1. ordered ScSBr0.5I0.5 (space group Pmm2): r²SCAN+D3(BJ) (remark: without LO-TO splitting) ω_max(Γ) 337 cm⁻¹
2. ZnCN2 (space group R-3m), biaxially strained by -1.6% in the (11-20) plane: HSE06+BSE refractive index at 589 nm including excitonic effects 2.254
3. SnCl3 (space group R-3): LDA calculated minimum direct band gap 2.534 eV
4. ordered Cd0.2Zn0.8Se (space group R3m): r²SCAN+SOC volume 23.9 Å³/atom
5. ordered Cd0.5Zn0.5SiAs2 (space group I-4), biaxially strained by +1% in the (100) plane: PBE0 calculated minimum direct band gap 2.253 eV, E_strain 1.602 meV per atom, average in-plane normal stress (+ tensile, − compressive) 1.116 GPa
6. ScIn2N3 (space group P-3m1), biaxially strained by -1.5% in the (0001) plane: PBEsol E_strain 7.676 meV per atom, average in-plane normal stress (+ tensile, − compressive) -6.696 GPa
7. LaNaS2 (space group R3m): HSE06 volume 26.4 Å³/atom
8. ZrMo2N (space group P4/nmm): vdW-DF2 enthalpy of formation -0.93 eV atom⁻¹
9. Ti8Mo2NiPt (space group I4/mmm), +1.5% biaxial strain in the (100) plane: PBEsol DOS near EF (about ±0.4 eV) 1.290 states/eV per atom, E_strain 4.186 meV per atom, average in-plane normal stress (+ tensile, − compressive) 2.796 GPa
10. HfZr2S6 (space group P-31m): rVV10 enthalpy of formation -1.70 eV atom⁻¹
11. ramsdellite TiO2 (space group Pnma): HISS calculated band gap 4.90 eV [observed: TiO2 (anatase, I41/amd): band gap 3.3 eV (298 K, stated as direct)]
12. delafossite LaCuO2, biaxially strained by -2.4% in the (0001) plane: PBEsol (remark: without LO-TO splitting) ω_max(Γ) 653 cm⁻¹ [observed: unstrained LaCuO2 (3-layer polytype, R-3m): highest zone-centre phonon 652 cm⁻¹ (powder, Raman)]